Calculated properties

compound & symmetry & system & method & remark & calculated lowest direct bandgap [eV] & observed \\
\hline
BaGeP$_{2}$O$_{8}$ & C2/m, monoclinic & on the lattice of BaMoP2O8 & HSEsol & - & 5.655 & - \\
Al$_{4}$As$_{3}$Sb & Cm, monoclinic & - & HSE06@PBE & - & 1.639 & - \\
ScBN$_{2}$ & R3m, rhombohedral & on the lattice of AlBN2 & GW (G0W0@PBE) & - & 3.863 & - \\
PbZnSe$_{2}$ & P3m1, trigonal & - & HSE06@PBE & - & 1.829 & - \\
Ruddlesden–Popper Ba$_{3}$Sn$_{2}$O$_{7}$ & - & - & PBEsol & - & 2.251 & - \\
Mg$_{2}$CdO$_{3}$ & C2/m, monoclinic & -0.75% biaxial strain in the (100) plane & r²SCAN+D4 & - & 3.027 & - \\
YGaO3 & R32 & - & HSE06 & - & 5.110 & - \\
HfZrSiGeO$_{8}$ & I$\bar{4}$m2, tetragonal & +3.6% biaxial strain in the (001) plane, other dimensions held & r2SCAN & - & 4.867 & - \\
rock-salt rubidium chloride & - & - & PBEsol & - & 4.893 & band gap 8.29 eV \\
stannic fluoride (SnF$_{4}$) & I4/mmm, tetragonal & at 2 GPa & PBE+D3(BJ) & - & 3.360 & - \\
W4S7Se & P3m1 & +2.4% biaxial strain in the (0001) plane, other dimensions held & r²SCAN+rVV10 & - & 1.071 & - \\
W2MoO9 & Cmmm & +0.75% biaxial strain in the (001) plane & HSE06@PBE & - & 2.497 & - \\
tausonite (strontium titanium trioxide) & - & - & HSEsol & - & 3.530 & smallest direct gap 3.85 eV (spectroscopic ellipsometry at room temperature) \\
zinc-blende copper monochloride & F$\bar{4}$3m, cubic & - & GFN1-xTB (tight binding) & - & 1.755 & band gap 3.4 eV \\
CaCd$_{2}$ZnO$_{4}$ & P3m1, trigonal & - & PBEsol & - & 0.590 & - \\
cubic ZrO2 & Fm-3m & - & LDA & - & 3.708 & ZrO2 (monoclinic, P21/c): smallest direct gap 5.3 eV (electron energy loss spectroscopy) \\
Ga3Al5As8 & P3m1 & +2.4% biaxial strain in the (11-20) plane, other dimensions held & LDA & - & 0.604 & - \\
GeSi$_{3}$ & R3m, rhombohedral & +2% biaxial strain in the (0001) plane, other dimensions held & HSE03 & - & 1.221 & - \\
SiO2 & P6222 & - & HSE06@PBE & - & 7.726 & SiO2 (P42/mnm): optical gap 8.75 eV (single crystal, 290 K, optical absorption threshold) \\
tungsten(IV) oxide (WO$_{2}$) & R3m, rhombohedral & - & PBE0@PBE & - & 2.879 & - \\
Ba$_{3}$In$_{2}$O$_{6}$ & I4/mmm, tetragonal & - & HSE06 & - & 2.851 & - \\
β-trisilicon tetranitride & P6$_{3}$/m, hexagonal & started as P63/m & GFN1-xTB (tight binding) & - & 5.208 & Si3N4 (Fd-3m): band gap 4.85 eV (powder, soft X-ray emission and absorption) \\
La2SbF2Cl & P4mm & on the lattice of La2AsF2Cl & r2SCAN & - & 0.267 & - \\
GeSi$_{7}$C$_{8}$ & P3m1, trigonal & - & HSE06@PBE & - & 4.386 & - \\
Al$_{4}$As$_{3}$PO$_{16}$ & I$\bar{4}$, tetragonal & +3% uniaxial strain along [001], other dimensions held & PBE+D3 & - & 4.351 & - \\
SnGe$_{3}$S$_{4}$ & C2/m, monoclinic & - & PBE0 & - & 0.189 & Ge0.75Sn0.25S (Pnma): smallest direct gap 1.43 eV (nanostructure, diffuse reflectance) \\
titanium trisulphide (TiS$_{3}$) & P2$_{1}$/m, monoclinic & - & GW (G0W0@PBE) & - & 0.984 & band gap 1.3 eV \\
Tl6AsSbO6 & Cm & at 1 GPa & HSE06@PBE & - & 2.079 & - \\
AlB$_{3}$P$_{4}$ & Pmm2, orthorhombic & - & LDA & doubtful: the gap is so narrow that the bands may be crossed or inverted & 0.321 & - \\
PbSi$_{5}$N$_{8}$ & Pm, monoclinic & - & GLLB-SC & - & 2.962 & - \\
Hf$_{2}$ZrTiSe$_{8}$ & I$\bar{4}$2m, tetragonal & - & HSEsol & - & 1.049 & - \\
Mg$_{2}$ZnO$_{3}$ & P$\bar{3}$m1, trigonal & - & HSE06@PBE & - & 5.125 & - \\